DFT results

| crystal | space group | case | functional | remark | result | experiment |
|---|---|---|---|---|---|---|
| WMoTe4 | - | sheet | LDA | - | lattice parameter along the a axis 3.475 Å; length of lattice vector b 6.019 Å; mean nearest-neighbour distance 2.696 Å; vertical height h between the lowest and highest atoms 3.607 Å | - |
| WMo2VTe8 | No. 6 | - | r²SCAN+D3(BJ) | - | lattice parameter along the a axis 6.350 Å; length of lattice vector b 3.506 Å; cell length c 13.48 Å; crystal density 8.024 g/cm^3; mean nearest-neighbour distance 2.714 Å; lattice parameter β (conventional cell) 93.32 deg | - |
| Fe2Co3O5 | No. 12 | - | PBE+U | - | lattice parameter along the a axis 9.687 Å; length of lattice vector b 4.314 Å; cell length c 6.806 Å; lattice parameter β (conventional cell) 134.3 deg | - |
| Ga2AlAs3 | No. 8 | - | PBEsol | - | lattice parameter along the a axis 20.89 Å; length of lattice vector b 4.024 Å; cell length c 6.966 Å; crystal density 4.705 g/cm^3; mean nearest-neighbour distance 2.461 Å | - |
| argutite (GeO2) | - | - | r²SCAN | - | lattice parameter along the a axis 4.414 Å; cell length c 2.878 Å; crystal density 6.197 g/cm^3; mean nearest-neighbour distance 1.881 Å; shortest Ge–neighbor distance in the first coordination shell 1.881 Å; first-shell Ge bond distance (max.) 1.909 Å | a = 4.396 Å (298 K, X-ray powder diffraction), density = 6.239 g/cm³ (α, tetragonal, 293 K) |
| Na2MnRhF7 | No. 74 | - | PBE+U | - | lattice parameter along the a axis 7.512 Å; length of lattice vector b 10.71 Å; cell length c 7.636 Å | - |
| Li4SnCO6 | No. 5 | at 16 GPa | r²SCAN | doubtful | lattice parameter along the a axis 9.136 Å; length of lattice vector b 5.254 Å | - |
| HfTiTaNbN4 | No. 10 | - | PBEsol | - | lattice parameter along the a axis 5.330 Å; length of lattice vector b 3.086 Å; cell length c 5.384 Å; crystal density 11.06 g/cm^3; mean nearest-neighbour distance 2.174 Å; lattice parameter β (conventional cell) 109.4 deg | - |
| Li2NiTa2O7 | No. 63 | - | PBE+U | - | lattice parameter along the a axis 18.25 Å; length of lattice vector b 5.299 Å; cell length c 5.637 Å | - |
| Ta2NbV3N6 | P-6 | +3% biaxial strain in the (0001) plane | r²SCAN | - | lattice parameter along the a axis 5.220 Å; cell length c 5.593 Å; crystal density 8.700 g/cm^3; mean nearest-neighbour distance 2.022 Å; shortest Ta–neighbor distance in the first coordination shell 2.158 Å; first-shell Ta bond distance (max.) 2.158 Å | - |
| NaLaSn2O6 | No. 225 | - | r²SCAN | - | lattice parameter along the a axis 8.054 Å; crystal density 6.296 g/cm^3; mean nearest-neighbour distance 2.180 Å; shortest Sn–neighbor distance in the first coordination shell 2.014 Å; first-shell Sn bond distance (max.) 2.014 Å | - |
| Lu4La2Mn23 | No. 44 | - | PBE | - | lattice parameter along the a axis 8.449 Å; length of lattice vector b 12.08 Å; cell length c 8.475 Å | - |
| Zr3Ge3N8 | Imm2 | +1% uniaxial strain along [001] | PBE | - | lattice parameter along the a axis 5.999 Å; length of lattice vector b 6.296 Å; cell length c 9.315 Å; crystal density 5.698 g/cm^3; mean nearest-neighbour distance 1.985 Å; shortest Zr–neighbor distance in the first coordination shell 2.052 Å | - |
| TaNbTe4 | No. 187 | +2% biaxial strain in the (0001) plane | rev-vdW-DF2 | - | lattice parameter along the a axis 3.736 Å; cell length c 13.75 Å; crystal density 7.833 g/cm^3; mean nearest-neighbour distance 2.818 Å; shortest Ta–neighbor distance in the first coordination shell 2.817 Å; first-shell Ta bond distance (max.) 2.817 Å | - |
| NaLiW2O4 | C2/m | +3% uniaxial strain along [010] | PBEsol | - | lattice parameter along the a axis 11.16 Å; length of lattice vector b 2.903 Å; cell length c 5.031 Å; crystal density 9.475 g/cm^3; mean nearest-neighbour distance 2.113 Å; shortest W–neighbor distance in the first coordination shell 2.089 Å | - |
| SrSb2Ta2O9 | No. 139 | at 4 GPa | r²SCAN | - | lattice parameter along the a axis 3.872 Å; cell length c 23.55 Å; crystal density 7.873 g/cm^3; mean nearest-neighbour distance 2.075 Å; average distance from the Sb site to its 4 nearest neighbors 2.223 Å | - |
| zinc-blende InSb | No. 216 | - | PBEsol | - | lattice parameter along the a axis 6.522 Å; crystal density 5.665 g/cm^3; mean nearest-neighbour distance 2.824 Å; shortest In–neighbor distance in the first coordination shell 2.824 Å; first-shell In bond distance (max.) 2.824 Å | a = 6.46 Å, density = 5774 kg/m³ (zincblende, 300 K) |
| Al2B3N2P3 | No. 8 | +3% uniaxial strain along [010] | LDA | - | lattice parameter along the a axis 19.25 Å; length of lattice vector b 3.094 Å; cell length c 4.064 Å; crystal density 2.902 g/cm^3; mean nearest-neighbour distance 1.770 Å; shortest N–neighbor distance in the first coordination shell 1.494 Å | - |
| Ti2GeSi3 | No. 13 | -2% biaxial strain in the (001) plane | PBEsol | - | lattice parameter along the a axis 4.718 Å; length of lattice vector b 8.112 Å; cell length c 4.909 Å; crystal density 5.094 g/cm^3; mean nearest-neighbour distance 2.539 Å; shortest Ti–neighbor distance in the first coordination shell 2.546 Å | - |
| AlBAs2 | No. 160 | +3% uniaxial strain along [0001] | LDA | - | lattice parameter along the a axis 3.634 Å; cell length c 19.05 Å; crystal density 4.289 g/cm^3; mean nearest-neighbour distance 2.185 Å; shortest As–neighbor distance in the first coordination shell 2.091 Å; first-shell As bond distance (max.) 2.517 Å | - |
| In2PCl | No. 187 | - | rev-vdW-DF2 | - | lattice parameter along the a axis 4.189 Å; cell length c 17.94 Å; crystal density 3.607 g/cm^3; mean nearest-neighbour distance 2.667 Å | - |
| CrMoN2 | No. 25 | +2% biaxial strain in the (001) plane | PBE | - | lattice parameter along the a axis 2.785 Å; length of lattice vector b 2.850 Å; cell length c 4.758 Å; crystal density 7.737 g/cm^3; mean nearest-neighbour distance 2.111 Å; shortest Cr–neighbor distance in the first coordination shell 2.095 Å | - |
| gamma-In2Se3 | - | - | PBEsol | - | lattice parameter along the a axis 7.149 Å; cell length c 19.43 Å; crystal density 5.406 g/cm^3; mean nearest-neighbour distance 2.587 Å | a = 7.11, c = 19.34 Å (γ); In2Se3 (hexagonal): density = 5.8 g/cm³ (298 K) |
| LiSbTe2 | No. 164 | - | PBEsol | - | lattice parameter along the a axis 4.265 Å; cell length c 6.969 Å; crystal density 5.807 g/cm^3; mean nearest-neighbour distance 2.992 Å; shortest Sb–neighbor distance in the first coordination shell 3.068 Å; first-shell Sb bond distance (max.) 3.068 Å | - |